Computed values

| Compound | Symmetry | Case | Theory | Remark | Result | experimental value |
|---|---|---|---|---|---|---|
| hexagonal KSn2AsF2 | P-6m2 | under an applied pressure of 2 GPa | DFT (LDA) | - | calculated bandgap energy 0.00 eV | - |
| rhombohedral ordered HgSe0.25Te0.75 | R-3m | constrained to the Pb4SeTe3 lattice | DFT-PBEsol | doubtful | electronic DOS in a window of about ±0.2 eV centered on the Fermi energy 0.619 states/eV per atom | - |
| monoclinic Co3Ni2Si10 | C2/m | uniaxial strain ε = -2% along [100] | DFT-PBEsol | - | calculated bandgap energy 0.00 eV | - |
| tetragonal Sr2ZrPbO6 | P4/mmm | - | DFT (LDA) | - | elastic stiffness coefficient c33 314.5 GPa; elastic stiffness coefficient c44 61.92 GPa; Hill-averaged Poisson ratio 0.284; longitudinal sound speed in the polycrystalline material 6.307 km/s; transverse sound velocity v_t of the polycrystalline aggregate 3.462 km/s; θ_D from the mean sound velocity 474.4 K | - |
| cubic ZrCu2Hg | Fm-3m | - | WC | - | electronic DOS in a window of about ±0.2 eV centered on the Fermi energy 0.332 states/eV per atom; Fermi-surface average of v_F 5.640 10⁵ m/s | - |
| rhombohedral KScO2 | R-3m | (0001) in-plane biaxial strain of +0.8% | PW91 | - | calculated E_g (direct) 4.112 eV | - |
| monoclinic Sc2In2AlGaN6 | Pm | (010) in-plane biaxial strain of -0.5% | DFT-PBE | - | cell volume per atom 11.2 A^3/atom | - |
| monoclinic Hf5ZrCN5 | Cm | uniaxial strain ε = -2.4% along [001] | DFT-PBE | - | electronic DOS in a window of about ±0.4 eV centered on the Fermi energy 0.281 states/eV per atom | - |
| cubic MoOS | F-43m | - | DFT-PBEsol | - | magnetization M 0.67 μB/atom | - |
| cubic Zn4SnSiO8 | F-43m | - | DFT-PBE | - | calculated bandgap energy 1.19 eV | - |
| cubic Na3OCl | Pm-3m | (001) plane strained biaxially by +2%, remaining dimensions unchanged | DFT (LDA) | - | total energy per atom referenced to zero strain 4.013 meV per atom; mean in-plane stress (negative in compression) 1.912 GPa | - |
| tetragonal Ag2CuAl9 | P4/mmm | (001) in-plane biaxial strain of +1.6% | DFT-r2SCAN | - | unit-cell edge length a 4.049 Å; lattice parameter c 11.80 Å; ρ 4.481 g/cc; mean NN distance 2.803 Å; smallest first-neighbour distance of silver 2.862 Å; distance from silver to the furthest atom in its first coordination sphere 2.863 Å | - |
| hexagonal HfTiWC | P-6m2 | - | DFT-r2SCAN | - | cell volume per atom 15.1 A^3/atom | - |
| trigonal Al4TeSeS2 | P3m1 | - | PET-OMAD-S+D3(BJ) (machine-learned potential) | - | formation energy from the elements -0.60 eV/atom | - |
| cubic Sr2MgBiO6 | Fm-3m | - | DFT-PBE | without LO-TO splitting | ω_max(Γ) 677 cm^-1 | - |
| NaLaHf2O6 | Amm2 | - | DFT-PBEsol | - | cell volume per atom 13.5 A^3/atom | - |
| orthorhombic HfSnO4 | Cmmm | - | PET-OMAD-S (machine-learned potential) | - | cell volume per atom 12.3 A^3/atom | - |
| orthorhombic Ge3HfF10 | Pmmm | - | BLYP | doubtful: it includes the strain energy of another functional's geometry | formation energy from the elements -2.61 eV/atom | - |
| B3 AlSb | - | - | PBEsol+D3(BJ) | - | cell volume per atom 28.2 A^3/atom | volume 28.86 Å³/atom (diffraction) |
| orthorhombic SbGaS2Te | Imm2 | under an applied pressure of 4 GPa | PBE0 | - | calculated bandgap energy 1.07 eV | - |
| monoclinic ordered Ge0.25Si0.75 | Pm | (001) in-plane biaxial strain of -3% | DFT-PBE | - | distance from germanium to the furthest atom in its first coordination sphere 2.415 Å; ε_⊥ (normal to the (001) plane) 1.287 % | - |
| hexagonal Nb3C2 | P63/mmc | - | DFT-PBEsol | - | formation energy from the elements -0.42 eV/atom | - |
| hexagonal K2NaAs | P63/mmc | - | DFT-PBEsol | - | calculated E_g (direct) 0.210 eV | - |
| tetragonal TiTaCo6 | P4/mmm | uniaxial strain ε = -1% along [100] | DFT-PBEsol | - | lattice parameter c 7.124 Å; ρ 10.79 g/cc; mean NN distance 2.489 Å; smallest first-neighbour distance of cobalt 2.483 Å; distance from cobalt to the furthest atom in its first coordination sphere 2.544 Å; average Poisson strain 0.351 % | - |